First-principles data

## tetragonal Al2AsSb (No. 115)
PET-OMat-S (machine-learned potential) results
bulk modulus: 57 GPa

## InCuGa2O4 (P-6m2)
MACE-MPA-0+D3(BJ) (machine-learned potential) results
bulk modulus: 144 GPa

## Mo2SeTe3, nanosheet
RPBE results
remark: doubtful
CBM depth below vacuum: 3.46 eV

## orthorhombic CoAuGeSi (No. 31), under biaxial strain of -3.6% in the (010) plane
rev-vdW-DF2 results
DOS near E_F (about ±0.2 eV): 0.379 states/eV per atom

## monoclinic ScInN2 (No. 12)
PBE results
conduction-band effective mass: 0.46 m_0

## rhombohedral lithium hexafluoroarsenate (No. 148), under biaxial strain of +3% in the (10-10) plane
CHGNet 0.3.0+D3(BJ) (machine-learned potential) results
energy relative to the unstrained structure: 3.125 meV atom⁻¹
mean in-plane stress (negative in compression): 1.378 GPa

## AgInAu2Sn (P3m1)
PBE results
lattice parameter a: 4.616 Å
lattice parameter c: 6.121 Å
density: 10.81 g cm⁻³
nearest-neighbor distance averaged over all atoms: 2.813 Å
distance from tin to the closest atom in its first coordination shell: 2.833 Å
distance from Sn to its farthest first-shell neighbor: 3.572 Å

## Ga4PAs3 (Cm)
r2SCAN results
mean atomic volume: 22.3 Å^3/atom

## rhombohedral Sc4AlN5 (No. 166)
PET-OMat-S (machine-learned potential) results
mean atomic volume: 10.9 Å^3/atom

## Se (Pm-3m)
PBE+D3(BJ) results
mean atomic volume: 21.8 Å^3/atom
measured: Se (P21/c): volume 29.25 Å³/atom (150 K, diffraction)

## Zn3CdSn2O8 (Pm), -3.6% uniaxial strain along [001], other dimensions held
PBEsol results
conduction-band effective mass: 0.17 m_0

## rhombohedral CoNiAl4 (No. 166)
PBE results
mean atomic volume: 15.2 Å^3/atom

## cubic perovskite AlBiO3 (Pm-3m), at 5 GPa
r2SCAN results
remark: doubtful
direction-averaged hole mass m_h (harmonic mean): 1.187 m_0

## trigonal Mo2HfCN2 (No. 156)
vdW-DF-cx results
mean atomic volume: 10.7 Å^3/atom

## orthorhombic Fe2PtPd3Ni6 (No. 25)
MACE-MPA-0 (machine-learned potential) results
mean atomic volume: 12.8 Å^3/atom

## orthorhombic Y3Sc4GaN8 (No. 47)
PET-OMat-S (machine-learned potential) results
mean atomic volume: 12.6 Å^3/atom